Calculated properties

[PBEsol on HSE06 bands + SOC] zinc-blende cadmium selenide (F-43m): spherically averaged electron mobility μn (300 K) = 753.3 cm²/(V s), longitudinal electron mobility (parallel to stress, 300 K) = 753.3 cm²/(V s), μn (⊥ stress, avg., 300 K) = 753.3 cm²/(V s), Tr(μh)/3 at T = 300 K = 47.38 cm²/(V s), μh along the stress axis at 300 K = 47.38 cm²/(V s), μp (⊥ stress, avg., 300 K) = 47.38 cm²/(V s) [experiment: electron mobility = 500 cm²/(V s) (β, single crystal, 300 K, largest measured, nearly pure), hole mobility = 10 cm²/(V s) (zincblende, intrinsic)]
[PBEsol on HSE06 bands + SOC] SnS (Cmc21): spherically averaged electron mobility μn (300 K) = 140.4 cm²/(V s), Tr(μh)/3 at T = 300 K = 144.4 cm²/(V s) [experiment: SnS (orthorhombic, Pnma): electron mobility = 13 cm²/(V s); SnS (orthorhombic, distorted NaCl, Pnma): hole mobility = 90 cm²/(V s) (300 K)]
[PBEsol on HSE06 bands + SOC] BeCdSe2 (P-4m2): spherically averaged electron mobility μn (300 K) = 482.0 cm²/(V s), in-plane (basal) electron mobility at 300 K = 483.6 cm²/(V s), μn (∥ c, T = 300 K) = 478.9 cm²/(V s), average in-plane electron mobility at 300 K (strain plane) = 483.6 cm²/(V s), electron mobility perpendicular to the strained plane at 300 K = 478.9 cm²/(V s), Tr(μh)/3 at T = 300 K = 107.5 cm²/(V s)
[PBEsol on HSE06 bands + SOC] wurtzite beryllium telluride (P63mc), (0001)-plane biaxial strain: +1.2% (remark: doubtful): spherically averaged electron mobility μn (300 K) = 208.2 cm²/(V s), average in-plane electron mobility at 300 K (strain plane) = 272.8 cm²/(V s), electron mobility perpendicular to the strained plane at 300 K = 78.82 cm²/(V s), Tr(μh)/3 at T = 300 K = 527.6 cm²/(V s), mean in-plane hole mobility at 300 K (plane of strain) = 626.8 cm²/(V s) [experiment: unstrained BeTe (zincblende, F-43m): hole mobility = 20 cm²/(V s) (298 K)]
[PBEsol on HSE06 bands + SOC] ScInAl2N4 (P-4m2), at 2.5 GPa: spherically averaged electron mobility μn (300 K) = 692.2 cm²/(V s), in-plane (basal) electron mobility at 300 K = 675.9 cm²/(V s), μn (∥ c, T = 300 K) = 724.7 cm²/(V s), Tr(μh)/3 at T = 300 K = 33.01 cm²/(V s), basal-plane μp at 300 K = 38.19 cm²/(V s), c-axis μp at 300 K = 22.64 cm²/(V s)
[PBEsol on HSE06 bands + SOC] Sr2Sn (Fm-3m), at 4 GPa: spherically averaged electron mobility μn (300 K) = 77.38 cm²/(V s), Tr(μh)/3 at T = 300 K = 33.90 cm²/(V s)
[PBEsol on HSE06 bands + SOC] zinc titanium nitride (I-42d): spherically averaged electron mobility μn (300 K) = 242.3 cm²/(V s), in-plane (basal) electron mobility at 300 K = 239.6 cm²/(V s), μn (∥ c, T = 300 K) = 247.6 cm²/(V s), average in-plane electron mobility at 300 K (strain plane) = 239.6 cm²/(V s), electron mobility perpendicular to the strained plane at 300 K = 247.6 cm²/(V s), Tr(μh)/3 at T = 300 K = 74.51 cm²/(V s)
[PBEsol on HSE06 bands + SOC] CuPt-ordered GaAlAs2 (R3m) (remark: doubtful): spherically averaged electron mobility μn (300 K) = 3865 cm²/(V s), in-plane (basal) electron mobility at 300 K = 4311 cm²/(V s), μn (∥ c, T = 300 K) = 2975 cm²/(V s), Tr(μh)/3 at T = 300 K = 243.9 cm²/(V s), basal-plane μp at 300 K = 253.5 cm²/(V s), c-axis μp at 300 K = 224.7 cm²/(V s)
[PBEsol on HSE06 bands + SOC] ordered Ga0.25Al0.75N (Cm): spherically averaged electron mobility μn (300 K) = 904.1 cm²/(V s), average in-plane electron mobility at 300 K (strain plane) = 871.8 cm²/(V s), electron mobility perpendicular to the strained plane at 300 K = 968.9 cm²/(V s), Tr(μh)/3 at T = 300 K = 62.08 cm²/(V s), mean in-plane hole mobility at 300 K (plane of strain) = 65.28 cm²/(V s), hole mobility perpendicular to the strained plane at 300 K = 55.68 cm²/(V s) [experiment: Ga0.25Al0.75N (alloy, P63mc): electron mobility = 26 cm²/(V s) (film, doped, 5.6e+18 carriers per cm³, 295 K, Hall mobility, Hall effect)]
[PBEsol on HSE06 bands + SOC] zinc-blende beryllium oxide, (110)-plane biaxial strain: -1%: spherically averaged electron mobility μn (300 K) = 894.6 cm²/(V s), average in-plane electron mobility at 300 K (strain plane) = 819.2 cm²/(V s), electron mobility perpendicular to the strained plane at 300 K = 1045 cm²/(V s)
[PBEsol on HSE06 bands + SOC] MgTe (R-3m), -0.5% biaxial strain in the (0001) plane: spherically averaged electron mobility μn (300 K) = 109.5 cm²/(V s), average in-plane electron mobility at 300 K (strain plane) = 127.2 cm²/(V s), electron mobility perpendicular to the strained plane at 300 K = 74.09 cm²/(V s), Tr(μh)/3 at T = 300 K = 73.61 cm²/(V s), mean in-plane hole mobility at 300 K (plane of strain) = 39.85 cm²/(V s), hole mobility perpendicular to the strained plane at 300 K = 141.1 cm²/(V s)
[PBEsol on HSE06 bands + SOC] Sr3STe2 (I4/mmm): spherically averaged electron mobility μn (300 K) = 50.56 cm²/(V s), in-plane (basal) electron mobility at 300 K = 58.16 cm²/(V s), μn (∥ c, T = 300 K) = 35.35 cm²/(V s), Tr(μh)/3 at T = 300 K = 46.55 cm²/(V s), basal-plane μp at 300 K = 58.87 cm²/(V s), c-axis μp at 300 K = 21.91 cm²/(V s)
[PBEsol on HSE06 bands + SOC] TlKS (P3m1): spherically averaged electron mobility μn (300 K) = 95.12 cm²/(V s), in-plane (basal) electron mobility at 300 K = 95.13 cm²/(V s), μn (∥ c, T = 300 K) = 95.08 cm²/(V s)
[PBEsol on HSE06 bands + SOC] NaAlS2 (P-3m1): spherically averaged electron mobility μn (300 K) = 50.50 cm²/(V s), in-plane (basal) electron mobility at 300 K = 72.30 cm²/(V s), μn (∥ c, T = 300 K) = 6.895 cm²/(V s)
[PBEsol on HSE06 bands + SOC] B2PSb (P-4m2) (remark: doubtful): spherically averaged electron mobility μn (300 K) = 559.2 cm²/(V s), in-plane (basal) electron mobility at 300 K = 742.1 cm²/(V s), μn (∥ c, T = 300 K) = 193.4 cm²/(V s), Tr(μh)/3 at T = 300 K = 4372 cm²/(V s), basal-plane μp at 300 K = 4071 cm²/(V s), c-axis μp at 300 K = 4974 cm²/(V s)
[PBEsol on HSE06 bands + SOC] Ge5Si (P3m1): spherically averaged electron mobility μn (300 K) = 1377 cm²/(V s), in-plane (basal) electron mobility at 300 K = 1307 cm²/(V s), μn (∥ c, T = 300 K) = 1518 cm²/(V s), Tr(μh)/3 at T = 300 K = 1983 cm²/(V s), basal-plane μp at 300 K = 2259 cm²/(V s), c-axis μp at 300 K = 1431 cm²/(V s)